Simulation summary

At the PBE level, VTaC₂ (space group P2/m) shows a density of 10.41 g/cm³, a mean distance to the nearest neighbour of 2.117 Å, a lattice constant a of 5.319 Å, a lattice constant b of 3.064 Å, a lattice constant c of 7.512 Å and a β of the conventional cell of 90.24 °. At the r²SCAN0 level, lead(II) oxide (space group Pmn2₁) shows a calculated smallest direct gap of 3.647 eV. Experiment gives PbO (P4/nmm) a smallest direct gap of 2.84 eV (300 K, optical absorption). According to MACE-MPA-0 (machine-learned potential), Ni3Pd (space group P-6m2) has a lowest optical phonon at the zone centre (negative if imaginary) of 81.88 cm⁻¹. According to SevenNet-l3i5 (machine-learned potential), Cu₂FeTiSe₄ (space group I4̄2m) has an elastic Debye temperature of 175.8 K. According to rev-vdW-DF2, WSnHfSe₆ (space group P3m1) has a density of states within about 0.2 eV of the Fermi level of 0.221 states/eV per atom. At the SevenNet-l3i5 (machine-learned potential) level, Al₂NP (space group P3m1) ((0001) in-plane biaxial strain of +1%) shows a lowest optical phonon at the zone centre (negative if imaginary) of 144.3 cm⁻¹. At the PBEsol level, PbSb2O6-type CaSb2O6 (space group P-31m) shows a lattice constant a of 5.277 Å, a lattice constant c of 5.020 Å, a density of 5.206 g/cm³, a mean distance to the nearest neighbour of 2.051 Å, a shortest distance from O to its first shell of neighbours of 2.008 Å and a longest distance from O to its first shell of neighbours of 2.008 Å. As measured, it has a = 5.24, c = 5.022 Å (294 K, diffraction). At the PBE level, B₃Al₃N₅P (space group P3m1) (remark: doubtful) shows a mean electron mass of 0.73 electron masses. According to PET-OMat-S (machine-learned potential), ordered In₀.₅Ga₀.₅N (space group R3m) has a lowest optical phonon at the zone centre (negative if imaginary) of 106.9 cm⁻¹. At the PBE+D4 level, ordered Cd₀.₅Zn₀.₅S (space group R3m) shows a volume of 22.3 Å³ per atom. At the PBEsol level, ordered Ba₀.₅Sr₀.₅NbO₃ (space group P4/mmm) shows an energy of formation of -2.96 eV per atom. According to PBE+U, NaMoV5O15 (space group Cm) has a net moment of 0.09 μB per atom.